Calculated properties

face-centered cubic Ta
functional: LDA
V/N: 17.7 Å³ per atom
experiment: Ta (P-421m): volume 18.34 Å³/atom (diffraction)